DFT results

Compound  Space group  Case  experiment  Functional  Result
SrCaSc2O5  Cmcm, #63  -  -  DFT-PBE  volume per atom 13 Å³/atom
RbGeI3  Pm-3m  -  volume 43.07 Å³/atom (diffraction)  HSEsol  volume per atom 40 Å³/atom
EuCO3  P21/m  -  -  DFT-r2SCAN  mass density 5.35 g/cm3; decomposition energy ΔEd (compound minus competing phases) 16 meV per atom; cohesive energy 6.04 eV per atom
RbKInGa2  I4/mmm, #139  -  -  DFT-r2SCAN  net spin moment 0.0 μB/atom
CuBeAlSe3  C222  no spin  -  DFT-HSE06  volume per atom 20 Å³/atom
La2SbO2  I4/mmm  -  -  DFT-HSE06  volume per atom 23 Å³/atom
Sc2TaVC4  P6_3/mmc, #194  -  -  DFT-r2SCAN  E_f -0.8 eV per atom
LaAuPb  P6_3mc, #186  no spin  -  DFT-r2SCAN  volume per atom 27 Å³/atom
Ta2VCoB4  Amm2, #38  -  -  DFT-r2SCAN  bulk modulus B 274 GPa
FeCoIr2  P4/mmm, #123  -  -  r2SCAN+rVV10  maximum local moment m_max 3.17 μ_B; saturation magnetic polarisation Js 0.00 T; magnitude of the spin polarization at the Fermi level 0.0 %; energy of the lowest non-ferromagnetic order relative to the ferromagnetic state -129 meV per magnetic atom
Sr2Lu6O11  C2/m, #12  -  -  DFT-r2SCAN  E_f -3.7 eV per atom
Ba2Co2O5  Cc, #9  transition: Curie  -  r2SCAN+U fit to orders  Weiss temperature θ from a fit to spin-configuration energies -766 K; magnon bandwidth from energy mapping 90 meV